Simulation summary

Ge3In2O6 [I4/mmm] by AM05 => hole conductivity effective mass (directional harmonic mean) 1.065 m0
SrFe2As2 [I4/mmm] by LAK (remark: doubtful) => near-Fermi-level density of states (DOS, window half-width ≈ 0.2 eV) 0.581 states/eV per atom
BaPbSn2O6 [I4mm] by DFT (PBEsol) => electron effective mass m* 0.21 m0
tantalum pentoxide [Pbam] by TPSS (remark: doubtful: it includes the strain energy of another functional's geometry) => formation energy -2.74 eV/atom [expt.: Ta2O5 (β): formation enthalpy -489 kcal/mol (powder, 298.15 K, combustion bomb calorimetry)]
YScInN3 [P3m1] by GW (G0W0 from PBE) => calculated minimum direct band gap 2.922 eV
wurtzite HgTe [P63mc], started as wurtzite by r²SCAN+rVV10 => mean atomic volume 35.0 Å^3/atom [expt.: HgTe (F-43m): volume 33.70 Å³/atom (diffraction)]
InAl2AsBi2 [Cm] by DFT-LDA => formation energy -0.06 eV/atom
In2GaAlO6 [Cm], -3% [010] uniaxial strain, lateral dimensions fixed by DFT (PBE) => hole conductivity effective mass (directional harmonic mean) 2.548 m0
FePd3 [P4/mmm] by DFT (PBE) (remark: not the ground state) => near-Fermi-level density of states (DOS, window half-width ≈ 0.2 eV) 0.753 states/eV per atom, ⟨v_F⟩ 4.698 10⁵ m/s, spin polarization P close to the Fermi level -40.21 %, largest on-site spin moment 3.045 Bohr magnetons [expt.: FePd3 (Cu3Au type, Pm-3m): ordered moment 2.7 μB (for Fe)]
rock-salt LaP [Fm-3m], -1.5% biaxial strain in the (001) plane by PET-OMAD-S (machine-learned potential) (remark: without LO-TO splitting) => highest-frequency Γ mode without LO–TO splitting 171 1/cm
MoWS2Se2 [P3m1] by PBE+D3(BJ) => mean atomic volume 18.5 Å^3/atom
BiSb3Se6 [R3m], under biaxial strain of -4.5% in the (0001) plane by PBE+D3(BJ) => E_strain 33.27 meV/atom, half-trace of the in-plane stress tensor (compression negative) -4.597 GPa
InGaAl2O6 [Cm], +2.25% shear deformation between [001] and [010] by HSE06@PBE => calculated minimum direct band gap 3.896 eV
GdPr2Ga12 [Immm] by PBE+U => formation energy -0.40 eV/atom
K4PtNiH4 [P4/mmm] by MACE-MPA-0+D3(BJ) (machine-learned potential) (remark: without LO-TO splitting) => highest-frequency Γ mode without LO–TO splitting 1963 1/cm
HfSiC2 [P63mc] by DFT (PBE) (remark: doubtful: it includes the strain energy of another functional's geometry) => formation energy -0.02 eV/atom
CaAgCoAs2 [I-4m2], under biaxial strain of -0.75% in the (110) plane by PET-OMat-S (machine-learned potential) (remark: not the ground state) => mean atomic volume 18.9 Å^3/atom
B2AlP3 [P3m1] by DFT (PBEsol) => calculated density 2.768 g/cm³, mean NN distance 2.050 angstrom, lattice constant a 3.362 angstrom, c-axis lattice parameter 17.34 angstrom, mean first-shell distance ⟨R⟩ for the P site 2.071 angstrom
ScInO3 [R3c], -4.5% biaxial strain in the (0001) plane by r2SCAN meta-GGA (remark: without LO-TO splitting) => highest-frequency Γ mode without LO–TO splitting 697 1/cm
manganese(III) oxide [Ia-3], uniaxial strain ε = +1.5% along [001] by DFT (PBEsol) => mean atomic volume 10.4 Å^3/atom [expt.: unstrained Mn2O3 (Ia-3): volume 10.43 Å³/atom (diffraction)]
ZrTi3O8 [C222], under biaxial strain of +1.5% in the (010) plane by LDA+U => mean atomic volume 12.2 Å^3/atom
NbMoCo4 [F-43m], under biaxial strain of -1.2% in the (001) plane by SevenNet-0 (machine-learned potential) => E_strain 2.569 meV/atom, half-trace of the in-plane stress tensor (compression negative) -2.783 GPa
TiSiC2 [P63mc], under biaxial strain of +3% in the (0001) plane by DFT (PBE) => calculated minimum direct band gap 1.325 eV
W3MoGeSi7 [I4mm], under biaxial strain of -1.5% in the (110) plane by DFT (PBE) => near-Fermi-level density of states (DOS, window half-width ≈ 0.4 eV) 0.139 states/eV per atom, E_strain 10.23 meV/atom, half-trace of the in-plane stress tensor (compression negative) -7.810 GPa
WTiO4 [Cmmm], +2% uniaxial strain along [001] by DFT (PBEsol) => longest center-to-vertex distance in the W coordination polyhedron 2.019 angstrom, average lateral strain -0.625 %
CuScSiO4 [I212121], P = 3 GPa by DFT (PBEsol) (remark: doubtful: it relaxed to a cell whose proportions differ from the given one's by over 8%) => calculated minimum direct band gap 1.543 eV
wurtzite CdSe [P63mc], +2.4% biaxial strain in the (0001) plane, other dimensions held by HSE06 hybrid DFT => calculated E_g 1.04 eV [expt.: unstrained CdSe (P63mc): band gap 1.74 eV (300 K)]
low quartz (silica), uniaxial strain ε = -3% along [1-100] by non-SCC DFTB (tight binding) => E_strain 2.234 meV/atom, axial stress under uniaxial loading (tensile positive) -1.959 GPa
GaAlAsSb [P3m1], under biaxial strain of -1.5% in the (0001) plane by PBE0 (remark: doubtful: the run may have ended in a false, metastable or unconverged electronic or spin state) => calculated minimum direct band gap 0.484 eV
In4Ga3As7 [R3m], R3m-ordered, unlike-pair fraction 29% by r2SCAN meta-GGA (remark: doubtful: it includes the strain energy of another functional's geometry) => formation energy -0.38 eV/atom
Hg5SSe4 [R3m] by r2SCAN meta-GGA => mean atomic volume 29.0 Å^3/atom
MgMn5S3Se3 [P3m1], under biaxial strain of +3% in the (10-10) plane by DFT (PBE) => largest on-site spin moment 4.413 Bohr magnetons, E_strain 9.146 meV/atom, half-trace of the in-plane stress tensor (compression negative) 2.089 GPa